DFT results

Q: What does HSE06@PBE give for CH [P-3m1, #164]?
A: The calculated Eg (direct) is 4.858 eV.

Q: What does PW91 give for CsCdBr3 [P63/mmc] (+2% uniaxial strain along [11-20], other dimensions held)?
A: The calculated Eg (direct) is 2.919 eV.
As measured, unstrained CsCdBr3 (P63/mmc) has an optical gap of 4.1 eV (experimental value quoted from earlier work).